rhombohedral Li7 O6 Sb1 (R3) by GGA-PBEsol → electron band mass 0.67 m₀
2H-WSe2 by TASK → electron band mass 0.54 m₀
tetragonal As2 Cu4 Sc1 (P42/mnm) by PET-OMat-S (machine-learned potential) → volume 14.8 Å^3/atom
tetragonal Ag1 Cu2 In1 Se4 Ti1 (P-42m) by GGA-PBEsol → volume 24.4 Å^3/atom
Fe4SiGe3 (Cm), spins alternating (010) planes by GGA-PBEsol → volume 12.6 Å^3/atom
monoclinic S4 Se2 Sn2 Zr1 (Cm), [010] axis strained uniaxially by +2.4% by HSE06+D3 → volume 25.0 Å^3/atom
Sc4Hf2TlIn (P4/mmm), +1.5% biaxial strain in the (001) plane by HSE → volume 23.3 Å^3/atom
rhombohedral Au3 Mo1 (R-3m) by GGA-PBEsol → lowest optical-branch frequency at the BZ center (negative for an imaginary mode) 41.77 1/cm
AgNCO (R3m) by mBJ → directionally averaged hole effective mass (harmonic mean) 1.880 m₀
cubic C1 Ga1 Ti3 (Pm-3m), under biaxial strain of +3% in the (001) plane, other dimensions fixed by r²SCAN → average nearest-neighbor distance 2.279 Å, minimum first-shell distance around Ti 2.073 Å, largest Ti–ligand distance in the first coordination shell 2.135 Å
orthorhombic C1 S2 (Cmce), under biaxial strain of +1.5% in the (010) plane by HSE06+D3 (remark: doubtful: two programs disagree under rVV10) → cell length b 5.492 Å, unit-cell edge length c 9.697 Å, out-of-plane strain ε⊥ for the (010) orientation -0.557 % [measured: C1 S2 (Cmce): a = 6.344, b = 5.524, c = 8.997 Å (single crystal, 143 K, single-crystal X-ray diffraction, on the paper's own axes)]
tetragonal Ga1 Mo1 Nb4 (P4/mcc) by r²SCAN → formation energy from the elements 0.06 eV per atom
Zr2Mo2CrC5 (R3m) by r2SCAN+rVV10 → density of states within about 0.2 eV of the Fermi energy 0.238 states/eV per atom, spin polarization P close to the Fermi level 0.60 %, largest on-site spin moment 2.209 Bohr magnetons
FeCu3Ni3 (I4mm) by EAM (force field) → second-order elastic constant C44 95.78 GPa, Poisson's ratio (Voigt–Reuss–Hill average) 0.307, isotropic aggregate VP 5.091 km s⁻¹, polycrystalline transverse sound velocity 2.686 km s⁻¹, elastic Debye temperature θD 396.8 K
MgZnSSe (P63mc) by r²SCAN → volume 22.7 Å^3/atom
orthorhombic Co1 Ir3 (Imm2), ↑↑ spin arrangement by GGA-PBEsol → density of states within about 0.4 eV of the Fermi energy 1.151 states/eV per atom, spin polarization P close to the Fermi level -0.67 %, largest on-site spin moment 1.738 Bohr magnetons
tetragonal Cd1 N2 Si1 (I-42d), under biaxial strain of +2.4% in the (001) plane, other dimensions fixed by HSE → calculated band-gap energy 2.78 eV
rhombohedral Cd1 Cl6 Sn1 (R-3) by r²SCAN → median optical excitation energy 8.519 eV
C10H2F4O2Se (P-1) by LDA → calculated minimum direct band gap 2.627 eV
triclinic C7H6N4S3 (P-1) by r2SCAN+D3(BJ) (remark: doubtful: the cell isn't fully relaxed) → directionally averaged hole effective mass (harmonic mean) 7.027 m₀
trigonal Nb1 Pt1 Sn2 Te8 (P3m1) by rev-vdW-DF2 → density of states within about 0.4 eV of the Fermi energy 0.585 states/eV per atom
Ir2RhTe8 (P-1) by PET-OMAD-S (machine-learned potential) → volume 24.1 Å^3/atom
W4NbMo5 (P4/mmm) by vdW-DF-C09 (remark: doubtful) → density of states within about 0.2 eV of the Fermi energy 0.620 states/eV per atom
TiCo4Cu (F-43m) by LDA → calculated band-gap energy 0.00 eV